When the SrMg2Mo3O12 (11-26) surface (R-3c, rhombohedral) is calculated with r²SCAN, the surface energy γ is 0.5 J/m^2. When HfMn2Si2 (I4/mmm, tetragonal) is calculated with r²SCAN, the max. atomic moment is 2.28 Bohr magnetons, the μ0M is 0.72 T, the absolute value of the spin polarization at EF is 12 % and the energy change from FM to the most stable non-FM ordering is 20 meV per magnetic atom. We ran r2SCAN+rVV10 on MgSn3Te4 (R3m, rhombohedral) and found that its D_calc is 5.60 g/cm^3, its E_hull (compound itself excluded from the hull) is 34 meV per atom and its cohesive energy per atom is 3.21 eV/atom. We ran r2SCAN+rVV10 on Ag2MgTe2 (P-3m1, trigonal) and found that its V/N is 25 Å³/atom. We ran r2SCAN+rVV10 on Au3AsS3 (P-3m1, trigonal) and found that its ΔEf is -0.1 eV/atom. We ran r²SCAN on Y2W3O12 (P21/c) and found that its V/N is 13 Å³/atom. When LiTaO3 (R-3c, rhombohedral) is calculated with r2SCAN+rVV10, the D_calc is 7.44 g/cm^3, the E_hull (compound itself excluded from the hull) is 18 meV per atom and the cohesive energy per atom is 6.67 eV/atom. Experiment gives LiTaO3 (trigonal, R3c) a density of 7.45 g/cm³ (single crystal, 298 K). We ran HSE on KSrPb2Hf2TiTaS12 (Pm, monoclinic) and found that its computed electronic band gap is 1.2 eV. We ran Boltzmann equation in r2SCAN on Rb3Mo2N5 (R-3c) (temperature: 300) and found that its mean phonon Γ/ω (r2SCAN, 300 K) is 40.4 %. We ran r²SCAN on Mn2Al (I4/mmm) and found that its bulk modulus K is 87 GPa. When wurtzite Ge0.5Si0.5 is calculated with r²SCAN, the bulk modulus K is 84 GPa. We ran r2SCAN+rVV10 on Ga4Hf4N4S3 (P-3m1, trigonal) and found that its D_calc is 7.80 g/cm^3, its E_hull (compound itself excluded from the hull) is 110 meV per atom, its cohesive energy per atom is 5.85 eV/atom and its density of states at the Fermi level is 0.10 per eV per atom. We ran r²SCAN on WMoSe2S2 (P-3m1, trigonal) and found that its e-ph coupling parameter for 0.05 excess electrons per atom using the r²SCAN functional is 0.46, its Allen-Dynes logarithmic average frequency ωln for n-type doping of 0.05 carriers per atom, calculated with r2SCAN is 17.0 meV, its r2SCAN superconducting transition temperature from anisotropic theory with 0.05 added electrons per atom is 1.6 K and its Tc at 0.05 e/atom electron doping (r2SCAN) is 1.6 K. We ran a learned potential, on a structure that the potential relaxed and DFT didn't on K3Ta2As (Cmcm, orthorhombic) and found that its mean atomic volume of the structure optimised with a machine-learned potential and not with DFT is 44.10 Å³/atom, its energy of formation ΔEf from a machine-learned interatomic potential at the geometry optimized with that potential rather than DFT is -0.245 eV/atom and its ML-potential decomposition energy (negative if stable, structure relaxed by the potential and not by DFT) is 45 meV per atom. We ran r²SCAN on Sc15Sb17S48 (P1, triclinic) and found that its bulk modulus K is 53 GPa. We ran r²SCAN on the Ti3SnO8 (10-1) surface (Pm, monoclinic) and found that its surface energy γ is 0.7 J/m^2. When BaBeGe (P6_3/mmc, hexagonal) is calculated with GGA-PBEsol, the shear modulus μ is 34 GPa and the Young's modulus of elasticity is 82 GPa. We ran r2SCAN+rVV10, for the best-conducting or the mean polarisation on Sr2BiF2 (I4/mmm) and found that its lowest plasmon energy ħω_p (highest-conductivity or averaged polarization) is 2.59 eV. We ran r²SCAN on Al3Si5As3 (R3m, rhombohedral) and found that its shear modulus μ is 50 GPa and its Young's modulus of elasticity is 126 GPa. When Be6Al6C3Se5S4 (P1, triclinic) is calculated with Boltzmann equation in r2SCAN, the Wigner coherence term as a fraction of the total lattice thermal conductivity at room temperature (r2SCAN, Boltzmann transport) is 0.87 %, the lattice thermal conductivity anisotropy ratio κ_max/κ_min at room temperature (BTE, r2SCAN) is 1.51, the minimum principal component of κph(300 K) from the BTE at the r²SCAN level is 15.33 W/m·K, the average relative linewidth ⟨Γ/ω⟩ at room temperature from the r2SCAN phonon Boltzmann equation is 0.49 % and the average lattice thermal conductivity at room temperature (r2SCAN) is 20.3 W/m·K. We ran HSE06+D3 on MoTe2 (P6_3/mmc, hexagonal) and found that its V/N is 24 Å³/atom. When MoTe2 (P63/mmc) is measured, the volume is 24.96 Å³/atom (diffraction). We ran r²SCAN on delafossite AgAlO2 (R-3m) (temperature: 300, carriers: electrons, doping: 19) and found that its AMSET electron mobility along the second-best axis at room temperature is 36 cm² V⁻¹ s⁻¹, its Fröhlich scattering fraction for electrons in the impurity-free crystal at room temperature is 78 %, its electron POP scattering rate at room temperature (undoped crystal) is 37.5 per ps, its electron mobility at n = 10¹⁹ cm⁻³ and 300 K (AMSET) is 46 cm² V⁻¹ s⁻¹, its σ (AMSET, ne = 10¹⁹ cm⁻³, T = 300 K) is 73 S/cm and its peak dimensionless figure of merit for electron carriers at room temperature with an assumed phonon thermal conductivity κph is 0.13. We ran Boltzmann equation in PET-MAD, on a structure that the potential relaxed and DFT didn't on CuGaSnTe4 (I-4, tetragonal) (temperature: 300) and found that its mean lattice thermal conductivity κL at room temperature (BTE, machine learning potential) is 4.94 W/m·K, its κL along the highest-κL direction (BTE, MLIP, 300 K) is 5.65 W/m·K, its Boltzmann-transport lattice thermal conductivity κl along the poorest-conducting direction at room temperature from a machine-learned force field is 4.59 W/m·K, its lattice thermal conductivity anisotropy ratio κ_max/κ_min at room temperature (BTE, machine-learned potential) is 1.23, its average lattice thermal conductivity without isotope scattering at room temperature from the Boltzmann transport equation with a machine-learned interatomic potential is 5.06 W/m·K and its mode-averaged relative phonon linewidth ⟨Γ/ω⟩ (MLFF + BTE, 300 K) is 1.46 %. We ran r2SCAN, of the electrons alone, at long wavelengths on Pb7GeTe8 (Fm-3m, cubic) and found that its birefringence Δn is 0.000 and its refractive index n is 5.132.